monoclinic strontium zinc tungstate (No. 14), +2% biaxial strain in the (001) plane / MACE-MPA-0 (machine-learned potential) / V/N 13.3 Å3/atom [experiment: unstrained Sr2ZnWO6 (P21/c): volume 12.52 Å³/atom (diffraction)]
hexagonal Mo3ZrS8 (No. 187) / LDA / average DOS within approximately ±0.4 eV of the Fermi level 0.127 states/eV per atom
rhombohedral NdLaH6 (No. 166) / PET-OMat-S (machine-learned potential) / elastic stiffness c44 28.67 GPa
PtPd2NiSi4 (Pm) / PET-OMat-S (machine-learned potential) / modulus of rigidity (Hill average) 58.18 GPa / isotropic Young's modulus in the Voigt–Reuss–Hill (VRH) scheme 154.9 GPa
GeSiN2O (Cm), -2.25% biaxial strain in the (100) plane, other dimensions held / PBEsol / calculated minimum direct energy gap 4.407 eV
rock-salt scandium nitride (No. 225) / r2SCAN (remark: without LO-TO splitting) / highest-frequency Γ mode without LO–TO splitting 306 cm^-1 [experiment: ScN (Fm-3m): highest zone-centre phonon 340.7 cm⁻¹ (film, spectroscopic ellipsometry)]
orthorhombic Cd2Mg2SeTe3 (No. 42), +1.6% biaxial strain in the (001) plane / PBEsol / lowest optical-branch frequency at the BZ center (negative for an imaginary mode) 43.88 cm^-1
trigonal Al3AsSb2 (No. 156), +1.5% biaxial strain in the (11-20) plane / PBE0 / calculated electronic band gap 1.49 eV
trigonal Zn3S2Se (No. 156), +1.2% biaxial strain in the (11-20) plane / PBE / a-axis lattice constant 3.946 Å / c lattice constant 9.722 Å / crystallographic density Dx 4.340 g/cm³ / mean nearest-neighbour distance 2.390 Å / minimum first-shell coordination distance d_min of Se 2.449 Å / d_max from Se to its first coordination shell 2.501 Å
hexagonal SbTaAs2I2 (No. 187) / PBE+D3(BJ) / V/N 28.1 Å3/atom
rhombohedral In2CTe (No. 166), at 1 GPa / PBE / V/N 20.7 Å3/atom
tetragonal lead scandium tantalate (No. 123) / MACE-MPA-0 (machine-learned potential) / enthalpy of formation -2.48 eV atom⁻¹